First-principles data

With HSE06 hybrid DFT, we obtain for MgSc$_{2}$ZrO$_{6}$ (R3) a theoretical band gap of 6.16 eV.

Measurements on ZnS (F-43m) find a band gap of 3.7 eV (zinc blende). Calculations on zinc-blende ZnS with CAM-B3LYP yield a theoretical band gap of 6.12 eV.

With rSCAN, we obtain for Al7P4Sb3 (R3m) a theoretical band gap of 0.46 eV.

With r²SCAN0, we obtain for Cd$_{5}$Be$_{3}$S$_{7}$Te (Cm) (-3% [010] uniaxial strain, lateral dimensions fixed) a theoretical band gap of 3.21 eV.

Calculations on CdAl2O4 (P-42m) with B3PW91 yield a theoretical band gap of 4.34 eV.

Calculations on Mg5ZnSTe5 (P3m1) with r²SCAN+rVV10 yield a theoretical band gap of 2.05 eV.

With HSE06+D3(BJ), we obtain for V$_{5}$Se$_{2}$ (I4/mmm) ([100]–[001] shear strain: +3%) a theoretical band gap of 0.00 eV.

With AM05, we obtain for Ag4Zn2SnSiO8 (P1) a theoretical band gap of 0.20 eV.

With HSE06 hybrid DFT, we obtain for Pd$_{7}$Al$_{3}$ (C2/m) (-0.8% (010) biaxial strain) a theoretical band gap of 0.00 eV.

Calculations on ordered Hg$_{0.25}$Zn$_{0.75}$S$_{0.5}$Te$_{0.5}$ (R3m) with r²SCANh yield a theoretical band gap of 0.27 eV.

With DFT (PBEsol), we obtain for niobium diphosphide (C2/m) (-3% (010) biaxial strain, out-of-plane dimension fixed) a theoretical band gap of 0.00 eV.

With HSE06 hybrid DFT, we obtain for PbCuAsS4 (I-4) (I-4 order with 100% unlike pairs) a theoretical band gap of 2.15 eV.

With PBEsol+SOC, we obtain for Hf2FeCd (P4/mmm) (on the lattice of Hf2FeIn) a theoretical band gap of 0.00 eV.

Calculations on Cu$_{2}$Fe$_{2}$TeO$_{6}$ (C2/m) with HSE06 hybrid DFT (remark: doubtful) yield a theoretical band gap of 0.52 eV.

With LAK, we obtain for Cs$_{2}$ScI$_{5}$ (P4/mmm) a theoretical band gap of 2.20 eV.

Calculations on ordered K$_{0.6}$Na$_{0.4}$Br (I4/mmm) (in the K$_{3}$In$_{2}$Br$_{5}$ lattice) with HSE06 hybrid DFT yield a theoretical band gap of 5.03 eV.

Measurements on ThS (Fm-3m) find a band gap of 0 eV (a metal, no gap). With HSE06 hybrid DFT, we obtain for rock-salt thorium monosulphide a theoretical band gap of 0.00 eV.

Calculations on C$_{8}$H$_{6}$Te$_{2}$ (P2$_{1}$/c) (P = 1 GPa) with HSE06+D3 yield a theoretical band gap of 2.57 eV.

Calculations on C$_{5}$H$_{3}$BrN$_{2}$Te$_{2}$ (P1) (P = 4 GPa) with HSE06+D3 yield a theoretical band gap of 1.74 eV.

Calculations on PtAg3 (I4/mmm) (on the lattice of PtZn3) with r²SCAN+SOC yield a theoretical band gap of 0.00 eV.

With HSE06 hybrid DFT, we obtain for strontium nickelate (P6$_{3}$mc) a theoretical band gap of 3.05 eV.

Measurements on unstrained MgTa2O6 (P42/mnm) find a band gap of 4.28 eV (absorption edge in optical transmission). With HSE06 hybrid DFT, we obtain for magnesium ditantalate (P4$_{2}$/mnm) (+3% [110] uniaxial strain, lateral dimensions fixed) a theoretical band gap of 4.36 eV.

With HSE06 hybrid DFT, we obtain for ordered SnS$_{0.2}$Se$_{0.6}$Te$_{0.2}$ (I4mm) (uniaxial strain ε = +1% along [001]) a theoretical band gap of 0.20 eV.

Experiment gives unstrained CdO (rock-salt, Fm-3m) a band gap of 0.8 eV (298 K, indirect). With DFT (PBEsol), we obtain for CdO (Fm-3m) (-3% uniaxial strain along [001]) a theoretical band gap of 0.00 eV.